crystal  symmetry  case  experimental value  functional  remark  result
InAl3O6  Cm  -  -  MACE-MPA-0 (machine-learned potential)  -  enthalpy of formation -2.7 eV per atom
TiO$_{2}$ (titanium(IV) oxide)  I4$_{1}$/amd  in the HfO$_{2}$ lattice  unstrained TiO2 (anatase, I41/amd): smallest direct gap 3.98 eV (experiment quoted from earlier work)  PBEsol0  -  calculated minimum vertical band gap 4.104 eV
wurtzite zinc monoxide  P6$_{3}$mc  +1.5% [11$\bar{2}$0] uniaxial strain  unstrained ZnO (P63mc): highest zone-centre phonon 551.7 cm⁻¹ (single crystal, 10 K, inelastic neutron scattering)  DFT-PBE  without LO-TO splitting  highest Γ-point phonon frequency 507 cm^-1
HfZrO4  Pc  +0.5% biaxial strain in the (001) plane  -  DFT-r2SCAN  -  calculated E$_{gap}$ 4.4 eV
alpha-quartz silicon(IV) oxide  -  -  band gap 9.0 eV (quartz, approximate)  HSE06@PBE  -  calculated E$_{gap}$ 7.8 eV
Cd$_{2}$SnF$_{6}$  Cmcm  -  -  PET-MAD-S 1.6 (machine-learned potential)  -  volume per atom 14 A^3/atom
rutile hafnium(IV) oxide  P4$_{2}$/mnm  -  HfO2 (PbCl2 type, Pnma): bulk modulus 340 GPa  BLYP  -  bulk modulus K 199 GPa
MoW$_{2}$Si$_{6}$  C2/m  (010) biaxial strain, ε$_{∥}$ = +1%, ε$_{⊥}$ = 0  -  rev-vdW-DF2  -  density of states N(E) averaged over approximately E$_{F}$ ± 0.2 eV 0.093 states/eV per atom
ReMoSe$_{4}$  P$\bar{6}$m2  -  -  DFT (LDA)  -  density of states N(E) averaged over approximately E$_{F}$ ± 0.2 eV 0.562 states/eV per atom
Mn$_{3}$Ba$_{2}$As$_{2}$O$_{2}$  I$\bar{4}$m2  -3% [110] uniaxial strain  -  DFT-PBEsol  -  density of states N(E) averaged over approximately E$_{F}$ ± 0.2 eV 0.434 states/eV per atom; maximum local spin moment 3.075 μ_B; strain-induced change in total energy 4.450 meV/atom; axial stress under uniaxial loading (tensile positive) -2.011 GPa
PdIrGe  P63/mmc  -  -  DFT-PBEsol  -  volume per atom 14 A^3/atom
CoW$_{2}$B$_{2}$  Immm  +1% [100] uniaxial strain  unstrained CoW2B2 (Immm): volume 10.26 Å³/atom (diffraction)  PET-OMAD-S (machine-learned potential)  -  volume per atom 10 A^3/atom
In$_{2}$SeS  P$\bar{6}$m2  -  -  PET-OMAD-S+D3(BJ) (machine-learned potential)  -  bulk modulus K 38 GPa
Ga6PAs5  P3m1  -  -  DFT-PBEsol  -  calculated density 5.130 g/cm³; mean nearest-neighbour distance 2.424 angstrom; cell parameter a 3.978 angstrom; unit-cell parameter c 19.46 angstrom; average Ga-site bond length (4 nearest neighbors) 2.435 angstrom
CuLiH$_{2}$  P4/mmm  -  -  WC  -  density of states N(E) averaged over approximately E$_{F}$ ± 0.2 eV 0.121 states/eV per atom
La4YLuO9  Cm  -  -  DFT-PBEsol  -  calculated minimum vertical band gap 3.940 eV
Ga$_{2}$Sn$_{2}$Te$_{5}$  P$\bar{3}$m1  -  -  r²SCAN+rVV10  -  enthalpy of formation -0.2 eV per atom
BiSbSe$_{3}$  -  two-dimensional crystal, biaxial strain ε$_{∥}$ = +4.8%  -  HSE03  -  calculated minimum vertical band gap 1.230 eV
Sc$_{2}$MgGeO$_{6}$  P2$_{1}$/c  -  -  r²SCAN+D3(BJ)  -  calculated E$_{gap}$ 5.0 eV
LaLuAl2O6  P4/mmm  at 2.5 GPa  -  DFT-r2SCAN  -  relative volume change -1.097 %
Cd2Hg2SeTe3  R3m  +1.5% biaxial strain in the (0001) plane, other dimensions held  -  DFT-r2SCAN  -  mean nearest-neighbour distance 2.798 angstrom; smallest first-neighbour distance of tellurium 2.851 angstrom; largest Te–ligand distance in the first coordination shell 2.864 angstrom
defect chalcopyrite mercury selenogallate  -  +0.75% [001] uniaxial strain  unstrained HgGa2Se4 (I-4): density 6.1 g/cm³ (direct experimental density, not x-ray); unstrained HgGa2Se4 (defect chalcopyrite, I-4): a = 5.715, c = 10.78 Å (298 K)  DFT-PBEsol  -  cell parameter a 5.711 angstrom; unit-cell parameter c 10.89 angstrom; calculated density 6.131 g/cm³; mean nearest-neighbour distance 2.458 angstrom; smallest first-neighbour distance of gallium 2.425 angstrom; largest Ga–ligand distance in the first coordination shell 2.432 angstrom
monoclinic aluminum orthoniobate  -  -  -  optB86b-vdW  doubtful  electron effective mass m* 1.39 m_0
β-trisilicon tetranitride  -  -  Si3N4 (amorphous): band gap 5.0 eV (approximate value)  PBE0@PBE  -  calculated E$_{gap}$ 6.4 eV
GeBi$_{2}$Te$_{4}$  -  two-dimensional crystal  -  DFT-PBEsol  -  E$_{vac}$ − E$_{CBM}$ 4.2 eV
InCa$_{2}$Li  Fm$\bar{3}$m  -  -  PBE+D3(BJ)  -  calculated E$_{gap}$ 0.0 eV
Zn$_{4}$Mg$_{3}$O$_{7}$  Imm2  -  -  rigid-ion Morse (force field)  without LO-TO splitting  highest Γ-point phonon frequency 696 cm^-1
TaNb2N3  Amm2  -  -  MACE-MPA-0 (machine-learned potential)  -  enthalpy of formation -1.1 eV per atom
Nb$_{5}$S$_{4}$  I4/m  -  -  DFT-PBEsol  -  enthalpy of formation -1.0 eV per atom
WSnO$_{5}$  Pc  -  -  HSE06@PBE  -  calculated minimum vertical band gap 3.022 eV
RuAsP  Pmn2$_{1}$  -  -  DFT-PBEsol  -  enthalpy of formation -0.6 eV per atom
NiNaSe$_{2}$  C2/c  -  -  DFT-PBEsol  -  cell parameter a 6.872 angstrom; lattice parameter b 9.867 angstrom; unit-cell parameter c 5.289 angstrom; calculated density 4.815 g/cm³; mean nearest-neighbour distance 2.476 angstrom; angle β between the conventional lattice vectors a and c 112.8 deg